Computed values

r²SCAN gives the (100) surface plane of Al1 O3 Sc1 (Pnma) an ionization potential of 7.56 eV.
r2SCAN+rVV10 gives MoZn4In8Sn3Sb15Te (Pm) a calculated band gap of 0.00 eV.
r2SCAN+rVV10 predicts that Be1 N2 O6 (I-42d) has a bulk modulus of 11 GPa.
r²SCAN predicts that the (010) surface plane of Be1 O5 Sr2 Ti1 (Imma) has an ionization potential of 5.28 eV.
the study of a defect (r2SCAN+rVV10, against HSE06's band edges) gives interstitial H in TiSe3 (P21/m) a defect's formation energy in mid-gap, under the growth that favours it of 1.64 eV.
r2SCAN+rVV10 predicts that Sr7MgBi4I4 (Pc) has a formation energy of -1.39 eV per atom.
vdW-DF-cx predicts that Pb3O2(OH)2·H2O (P4_2/nmc) has a net magnetic moment of 0.00 μB per atom.
HSE06 predicts that O30 Te1 W9 (Pmma) has a calculated band gap of 1.19 eV.
r²SCAN gives the (101) surface of LuFeB2 (Pnma) a work function of 2.96 eV.
PBEsol predicts that Ba4 Cu5 La2 O14 Ta1 (P4/mbm) (remark: the magnetic order is undecided) has a largest atomic moment of 0.06 μB, a magnetisation of 0.00 T, a size of the spin polarisation at Fermi level of 25 % and a lead of parallel spins over the best other order of 1 meV per magnetic atom.
r²SCAN gives Ga10 Pd1 Ti4 Zn1 (Immm) a shear modulus of 69 GPa and a Young's modulus of 175 GPa.
HSE06 gives Ca1 Ga1 Lu1 O4 (Pnma) a calculated band gap of 5.17 eV.
RPA, on RPBE's structures predicts that the (0001) surface plane of Ge2 N3 Ti4 (P6_3/mmc) (sites: 1) has an adsorption energy of CO in the RPA of -0.01 eV.
r2SCAN+rVV10 predicts that SrPtSi (P213) has a net magnetic moment of 0.00 μB per atom.
r²SCAN gives Lu1 Mo1 O12 P3 (R3c) a volume of 14.9 Å³ per atom.
r2SCAN+rVV10 gives As2 S3 Sc4 (P-3m1) a shear modulus of 28 GPa and a Young's modulus of 71 GPa.
r2SCAN+U gives Fe1 O7 Sb1 Y2 (Imma) a shear modulus of 103 GPa and a Young's modulus of 260 GPa.
r²SCAN gives Y3Pt5Se (I4/mmm) a volume of 19.7 Å³ per atom.
r²SCAN gives C1 Te2 Zr2 (P-3m1) a formation energy of -0.90 eV per atom.
r²SCAN predicts that Ga1 N4 Na4 V1 (C2) has a density of 3.31 g/cm³ and a cohesive energy of 3.64 eV/atom.
a Pourbaix diagram (r2SCAN, with tabulated energies of ions and oxides) predicts that La23 O48 Ru1 (Pm) (pH: 7) has a driving force to decompose in water at pH 7 and 1.23 V of 0.35 eV per atom, a share of its atoms other than O and H that dissolve or leave as gas at pH 7 and 1.23 V of 96 % and a volume of the solids with oxygen that it turns into at pH 7 and 1.23 V, over its own of 0.0.
r²SCAN predicts that the (01-12) surface plane of Cd1 Hg1 O2 (R-3m) has a surface energy of 0.42 J/m².
G0W0 with spin-orbit coupling gives Al7 As6 Li1 Se2 (Pmc2_1) a calculated band gap of 2.88 eV.
r2SCAN+U+rVV10 gives Ni1 O2 (R-3m) a net magnetic moment of 0.00 μB per atom.
r²SCAN predicts that kesterite Cu2ZnSnSe4 has a net magnetic moment of 0.00 μB per atom.
r²SCAN predicts that the (101) surface plane of Rh3 Si1 (I4/mcm) has an adsorption energy of whole H2O in r2SCAN of -0.55 eV.
r²SCAN gives the (001) surface of PdOsSbTe3 (P21) (slab: large) an adsorption energy of OH by r2SCAN of 0.47 eV, an adsorption energy of OOH by r2SCAN of 3.61 eV and an adsorption energy of OH less that of OOH by r2SCAN of -3.14 eV.
r²SCAN gives Ca3ErSc7ThO16 (P21) a formation energy of -3.62 eV per atom.
r2SCAN+U+rVV10 gives Cu(HCO3)(NO3) (Pmn21) a density of 2.74 g/cm³.
r²SCAN gives the (-212) surface plane of B1 Ge6 In8 O28 P1 (P1) a surface energy of 1.03 J/m².
r2SCAN+U gives Li4Ni5O12 (C2/c) a volume of 9.0 Å³ per atom.
r²SCAN predicts that N2 Na1 Ta1 (I-42d) has a formation energy of -1.08 eV per atom.